DFT results

We ran r2SCAN+rVV10 on Yb3SiO [Pnma] and found that its cell volume per atom is 19.7 Å³/atom. Measurements on it find a volume of 21.21 Å³/atom (diffraction).
When AgIBr [Cm] (wavelength: 700, thickness: 10) is calculated with r2SCAN, for the best-conducting or the mean polarisation, the lowest plasmon resonance energy (max-conductivity or avg. polarization) is 3.07 eV and the photon energy at which the imaginary part of the interband dielectric function reaches 1 (highest-conductivity polarization or polarization average) is 0.72 eV.
When LiNbWO4 (lithium niobium tungsten oxide) [Pmm2] is calculated with r2SCAN+U, the cell volume per atom is 11.1 Å³/atom.
When CaSnSiS4 [Pnma] (gap: HSE06, wavelength: 589, thickness: 500) is calculated with r2SCAN with independent particles and HSE06's gap, at long wavelengths, the index of refraction n(λ → ∞) at the independent-particle level is 2.36 and the static birefringence Δn (IPA) is 0.039.
When SrCaCu2O4 (strontium calcium copper oxide) [I4/mmm] is calculated with vdW-DF-cx, the cell volume per atom is 12.3 Å³/atom.
When LuAl2Si2 [P-3m1] (compare: mixture) is calculated with LDA against the same mixture, the LDA energy relative to the mixture of competing phases is 43 meV atom⁻¹.
When W2B7 (tungsten boride) [P-3m1] is calculated with LDA, the TD-DFT reflectivity R at λ = 58.4 nm is 40.9 %, the TD-DFT reflectivity R at λ = 30.4 nm is 0.50 %, the inverse absorption coefficient α⁻¹ at 58.4 nm from time-dependent density functional theory is 6.5 nm and the inverse absorption coefficient α⁻¹ at 30.4 nm from time-dependent density functional theory is 31.3 nm.
We ran r2SCAN, initial state alone on LaAuSb2 [P4/nmm] (element: Sb) and found that its average Sb 3d5/2 binding energy in the initial-state approximation is 527.31 eV and its range of initial-state Sb 3d5/2 binding energies across sites is 0.03 eV.
We ran r2SCAN, from the optical spectrum on antiperovskite Sc3SnC and found that its intraband plasma frequency is 3.01 eV.
We ran r²SCAN on LiSi6As3 [Cmc21] (temperature: 300, grain: 50) and found that its lattice contribution to the c-axis thermal conductivity at 300 K from Boltzmann transport theory at the r2SCAN level is 14.81 W/m·K and its bulk-normalised phonon thermal conductivity κ_ph/κ_ph,bulk at grain size d = 50 nm and T = 300 K (r2SCAN) is 33 %.
We ran r2SCAN+D4 on Hg2SeBr2 [I-4m2] and found that its mass per unit volume is 6.64 g/cm³ and its signed distance to the hull of all other phases (positive above) is 79 meV atom⁻¹.
When ScCoGa5 [P4/mmm] is calculated with r²SCAN, the magnetic moment per atom is 0.00 μ_B/atom.
We ran r2SCAN+rVV10 on MnCl3 (manganese trichloride) [R-3c] and found that its maximum local magnetic moment is 4.00 Bohr magnetons, its magnetisation μ_0M is 0.55 T and its ferromagnetic stabilization energy relative to the lowest competing magnetic order is 31 meV per magnetic atom.
We ran r2SCAN+rVV10 on Fr2Ba2AsP [P4mm] and found that its mass per unit volume is 5.24 g/cm³ and its signed distance to the hull of all other phases (positive above) is 39 meV atom⁻¹.
When HfIrSi [Pnma] is calculated with r²SCAN, the magnetic moment per atom is 0.00 μ_B/atom.
When the Lu-Pb compound Lu5Pb3 [P63/mcm] is calculated with r2SCAN+rVV10, the cell volume per atom is 26.6 Å³/atom.
We ran GGA-PBEsol on LiCaAl [Imma] and found that its logarithmically averaged phonon energy ħω_log is 19.7 meV and its product λ⟨ω²⟩ of EPC constant and mean square phonon frequency is 173 meV².
We ran HSE06 on KNa2BAs2 [I4/mmm] and found that its calculated band gap is 2.11 eV.
When Li4ZnN2 (lithium zinc nitride) [R-3m] is calculated with AMSET (r2SCAN's bands fitted to HSE06's, with spin-orbit coupling), the relative contribution of polar optical phonons to hole scattering in the pure crystal at 300 K is 82 %.
We ran r2SCAN+rVV10 on Tl3InMo2O8 (thallium indium molybdenum oxide) [C2] and found that its magnetic moment per atom is 0.00 μ_B/atom.
We ran optB86b-vdW on InCl3 (indium(III) chloride) [C2/m] and found that its E_form is -1.30 eV per atom. When InCl3 (C2/m) is measured, the formation enthalpy is -128.4 kcal/mol (298 K).
We ran phonons alone in PBEsol, at 300 K on RuSb (ruthenium antimonide) [Pnma] and found that its electron MFP at 300 K is 2.3 nm.
When SrZn2P2 (strontium zinc phosphide) [P-3m1] is calculated with r²SCAN, the bulk-normalised phonon thermal conductivity κ_ph/κ_ph,bulk at grain size d = 50 nm and T = 300 K (r2SCAN) is 49 %.
When ZrGeTe4 [Cmc21] is calculated with r2SCAN+D4, the conduction-band effective mass is 0.43 m_e.